Computed values

Formula & Symmetry & System & Method & Remark & Result & observed \\
\hline
K$_{6}$MnCl$_{8}$ & Fm$\bar{3}$m, No. 225 & - & r2SCAN meta-GGA & - & max. atomic spin moment m$_{s}$ 4.547 μ_B & - \\
FeLa2BiO6 & R-3 & -1.6% uniaxial strain along [1-100] & DFT (PBE) & - & max. atomic spin moment m$_{s}$ 4.123 μ_B & - \\
NaCdCoF$_{6}$ & P321, No. 150 & - & PBE+U & - & max. atomic spin moment m$_{s}$ 3.270 μ_B & - \\
WVSe$_{4}$ & P$\bar{6}$m2, No. 187 & lattice fixed to that of WMoSe$_{4}$ & HSE06 hybrid DFT & - & max. atomic spin moment m$_{s}$ 1.283 μ_B & - \\
CoHfF$_{6}$ & Fm$\bar{3}$m, No. 225 & - & HSE06 hybrid DFT & - & max. atomic spin moment m$_{s}$ 2.794 μ_B & - \\
V8TlO13 & P1 & - & r2SCAN meta-GGA & - & max. atomic spin moment m$_{s}$ 1.810 μ_B & - \\
NaCaCrF$_{6}$ & P$\bar{3}$1c, No. 163 & - & r2SCAN meta-GGA & - & max. atomic spin moment m$_{s}$ 2.870 μ_B & - \\
MnV2O6 & C2/m & at 12 GPa & DFT-LDA & - & max. atomic spin moment m$_{s}$ 3.724 μ_B & - \\
Cu2MnSnS4 & I-42m & on the lattice of Cu2MnSnSe4 & RPBE & - & max. atomic spin moment m$_{s}$ 4.169 μ_B & unstrained Cu2MnSnS4 (I-42m): ordered moment 4.28 μB (single crystal, for Mn, 2 K, single-crystal neutron diffraction) \\
CdNiO$_{2}$ & Pmmm, No. 47 & - & LAK & - & max. atomic spin moment m$_{s}$ 1.643 μ_B & - \\
Eu2Mn9Ru3As7 & P-6 & - & PBE+U & - & max. atomic spin moment m$_{s}$ 6.690 μ_B & - \\
Tl$_{5}$VO$_{5}$ & C2/m, No. 12 & - & PBE+U & - & max. atomic spin moment m$_{s}$ 0.000 μ_B & - \\
Sr$_{2}$NiTeO$_{6}$ & I4/m, No. 87 & - & DFT (PBE) & not the ground state & max. atomic spin moment m$_{s}$ 1.696 μ_B & - \\
LiYMn₃O₈ & P3m1 & - & PBE+U & - & max. atomic spin moment m$_{s}$ 3.130 μ_B & - \\
AgCrSe$_{2}$ & R3m, No. 160 & -0.5% biaxial strain parallel to (0001) & PBE+U & - & max. atomic spin moment m$_{s}$ 3.388 μ_B; strain energy 0.316 meV atom⁻¹; average in-plane normal stress (+ tensile, − compressive) -0.429 GPa & unstrained AgCrSe2 (R3m): ordered moment 2.55 μB (for Cr, powder neutron diffraction) \\
triclinic NiV$_{2}$O$_{6}$ & - & - & PBE+U & - & max. atomic spin moment m$_{s}$ 1.780 μ_B & - \\